Simulation summary

Q: What does r2SCAN meta-GGA give for Al<sub>3</sub>GePt<sub>4</sub>Y<sub>2</sub> in P-4m2?
A: The imaginary part of the dielectric constant due to interband transitions at 0.5 eV is 78, the imaginary part of the dielectric constant due to interband transitions at 0.75 eV is 59, the imaginary part of the dielectric constant due to interband transitions at 1 eV is 46, the imaginary part of the dielectric constant due to interband transitions at 1.25 eV is 33, the imaginary part of the dielectric constant due to interband transitions at 1.5 eV is 22 and the imaginary part of the dielectric constant due to interband transitions at 2 eV is 12.

Task: estimate the r2SCAN+rVV10 result for Sr6S5 in C2/m.
Answer: bandgap pressure coefficient α<sub>P</sub> -35.3 meV/GPa, theoretical ∂E<sub>g</sub>/∂(ln V) 1.58 eV, theoretical slope of the minimum direct gap vs. ln(V/V<sub>0</sub>) 1.72 eV and bulk modulus of elasticity 44.9 GPa

Q: What does r2SCAN+U give for F<sub>5</sub>FePb in C2/c?
A: The electron mass parallel to the b-axis is 13 m₀.

Q: What does r2SCAN meta-GGA give for Al<sub>2</sub>HfNi<sub>4</sub>Ti in P-6m2?
A: The average Bader charge of Hf is 1.68 e, the average Bader charge of Ti is 1.46 e, the average Bader charge of Ni is -1.64 e and the average Bader charge of Al is 1.71 e.

Q: What does r2SCAN meta-GGA give for Ce<sub>5</sub>Si<sub>3</sub> in P6<sub>3</sub>/mcm?
A: The magnetic polarization J is 0.42 T and the spin polarization ratio at the Fermi level is 77 %.

Task: estimate the r2SCAN meta-GGA result for CaCo<sub>3</sub>Si<sub>2</sub> in P6/mmm.
Answer: bare conduction-electron plasma energy E<sub>p</sub> 4.02 eV, lowest bulk plasmon energy 18.27 eV, plasmonic figure of merit −ε′/ε″ at 633 nm 0.42, solar absorptance of an opaque sample 41 %, light transmittance τ<sub>v</sub> of a 10 nm layer 37 % and average imaginary part of the interband relative permittivity (800–2500 nm) 36

Q: What does r2SCAN meta-GGA give for Mo<sub>5</sub>NbW<sub>6</sub> in Immm?
A: The elastic constant C<sub>11</sub> is 464 GPa, the elastic constant C<sub>12</sub> is 178 GPa, the elastic constant C<sub>13</sub> is 222 GPa, the elastic constant C<sub>22</sub> is 513 GPa, the elastic constant C<sub>23</sub> is 175 GPa and the elastic constant C<sub>33</sub> is 466 GPa.

Task: estimate the r2SCAN meta-GGA result for MgP<sub>6</sub>Sc<sub>5</sub> in C2/m.
Answer: scandium 3d density of states at the Fermi energy per eV per scandium atom 0.12 and phosphorus 3p density of states at the Fermi energy per eV per phosphorus atom 0.30

Task: estimate the r2SCAN+rVV10 result for C<sub>13</sub>H<sub>14</sub>CuN<sub>4</sub>O<sub>2</sub>S in P-1.
Answer: average Bader charge of Cu 0.97 e, average Bader charge of C 0.31 e, average Bader charge of O -1.21 e, average Bader charge of N -1.06 e, average Bader charge of H 0.13 e and average Bader charge of S -0.28 e

Q: What does r2SCAN meta-GGA give for C<sub>4</sub>NTi<sub>4</sub>W in R-3m?
A: The average Bader charge of Ti is 1.81 e, the average Bader charge of W is 1.76 e, the average Bader charge of C is -1.81 e and the average Bader charge of N is -1.76 e.

Task: estimate the r2SCAN+rVV10 result for Ba<sub>4</sub>CuRhZn<sub>2</sub> in P-6m2.
Answer: ħω_p 2.24 eV, RMS Fermi velocity 3.53 ×10⁵ m/s, bulk resistivity × electron mean free path 39.0 ×10⁻¹⁶ Ω m², minimum unscreened plasma frequency 2.20 eV, highest plasma frequency ω<sub>p</sub> in any direction 2.31 eV and best-axis ρλ 36.6 ×10⁻¹⁶ Ω m²

In the lab, C5H4CdN2O5 (P21/c) shows a volume of 9.79 Å³/atom (295 K, diffraction).
Q: What does r2SCAN+rVV10 give for C5H4CdN2O5 in P21/c?
A: The mean atomic volume is 9.4 Å³ per atom.

Task: estimate the r2SCAN meta-GGA result for Au<sub>4</sub>BaMg<sub>2</sub>Zn in R-3m.
Answer: reflectivity at 450 nm 74 %, reflectivity at 550 nm 65 %, reflectivity at 633 nm 65 % and reflectivity at 650 nm 67 %

Task: estimate the r2SCAN meta-GGA result for AlCa<sub>3</sub>In<sub>2</sub> in Cmmm (remark: metallic, and in good metals electrons carry most of the heat).
Answer: ratio of bulk modulus to shear modulus 1.62, P-wave velocity V<sub>P</sub> 4.30 km s⁻¹, transverse acoustic velocity 2.50 km s⁻¹, mean sound velocity v<sub>m</sub> 2.77 km s⁻¹, T<sub>Debye</sub> 274 K and minimum lattice contribution to the thermal conductivity 0.57 W/mK

Task: estimate the r2SCAN+rVV10 result for In3(BF4)F2 in Cmcm.
Answer: electron effective mass m* (in-plane) 0.56 m₀, conduction-band density-of-states effective mass 1.7 m₀, effective density of states at the conduction band edge at 300 K 5.4e+19 per cm³, splitting between the lowest and second-lowest conduction bands 0.13 eV, hole effective mass m<sub>p</sub>* 0.99 m₀ and hole eff. mass (in-plane) 0.71 m₀

Q: What does r2SCAN meta-GGA give for Sc<sub>3</sub>TiZn<sub>4</sub> in P4/mmm?
A: The mean local plus induced spin moment per Ti atom is 1.22 Bohr magnetons.

Q: What does r2SCAN meta-GGA give for GaRh<sub>2</sub>SiSr in P4/nmm?
A: The dip position in the reflection spectrum is 470 nm and the reflectance at the dip is 49 %.

Task: estimate the r2SCAN+rVV10 shifted to the HSE06 gap result for Cs<sub>2</sub>LaNpS<sub>4</sub> in P-3m1.
Answer: long-wavelength refractive index 2.25, clamped-ion dielectric permittivity ε(∞) 5.05, refractive index at 589 nm 2.47, birefringence Δn at long wavelengths 0.260, Δn at 589 nm 0.574 and direct absorption onset at α = 1 μm⁻¹ 1.56 eV

Q: What does r2SCAN meta-GGA give for Pd6ZnSb2 in P-62m?
A: The imaginary part of the dielectric constant due to interband transitions at 0.5 eV is 70, the imaginary part of the dielectric constant due to interband transitions at 0.75 eV is 30, the imaginary part of the dielectric constant due to interband transitions at 1 eV is 29, the imaginary part of the dielectric constant due to interband transitions at 1.25 eV is 22, the imaginary part of the dielectric constant due to interband transitions at 1.5 eV is 22 and the imaginary part of the dielectric constant due to interband transitions at 2 eV is 21.

Task: estimate the r2SCAN meta-GGA result for CoGaTi in P-62m.
Answer: mean atomic volume 13.4 Å³ per atom

Q: What does r2SCAN meta-GGA give for Ga<sub>4</sub>Ge<sub>2</sub>Y<sub>3</sub> in C2/m?
A: The G is 55.3 GPa, the modulus of elasticity in tension is 134 GPa, the Poisson's coefficient ν is 0.21, the ρ is 6.14 g cm⁻³, the bulk modulus of elasticity is 72.5 GPa and the A<sub>U</sub> is 0.85.

Q: What does r2SCAN meta-GGA give for Ba<sub>3</sub>Br<sub>2</sub>O<sub>8</sub>Te<sub>3</sub> in Pnma?
A: The conduction-band density-of-states effective mass is 5.5 m₀, the effective density of states at the conduction band edge at 300 K is 3.2e+20 per cm³, the splitting between the lowest and second-lowest conduction bands is 0.00 eV, the hole effective mass m<sub>p</sub>* is 5.7 m₀, the m*<sub>DOS</sub>,h is 11 m₀ and the effective density of states for holes at T = 300 K is 8.8e+20 per cm³.

Task: estimate the r2SCAN meta-GGA result for Y3PtAg2In3 in P-62m.
Answer: g(E<sub>F</sub>) 0.52 per eV per atom

Q: What does r2SCAN meta-GGA give for AsCeO<sub>2</sub>Ti in Cmcm?
A: The mean atomic volume is 15.2 Å³ per atom.